* Al2Ge2O7 (P2/m): r²SCAN average volume per atom 9.6 A^3/atom; vs measured: Al2Ge2O7 (C2/c): volume = 11.39 Å³/atom (diffraction)
* CaLaC4 (P4/mmm): r²SCAN magnetic moment per atom 0.00 Bohr magnetons per atom
* PdPt3S4 (P42/m), (101) surface: r²SCAN surface energy per unit area 1.05 J m⁻²
* TaPd2Pt (I4/mmm): r²SCAN enthalpy of formation -0.59 eV/atom
* ZnCrTeO6 (P42nm): r2SCAN+U average volume per atom 10.5 A^3/atom
* LiYH4 (I41/a): r²SCAN density 2.54 g cm⁻³, formation energy ΔE_cp relative to the most competing phases 79 meV per atom, E_coh 3.06 eV/atom
* CdAl2SiN4 (Cmc21): HSE06 theoretical direct band gap 3.61 eV, theoretical band gap with SOC 3.61 eV
* Sn3S4 (Pm-3m): r2SCAN+rVV10 theoretical energy gap 0.00 eV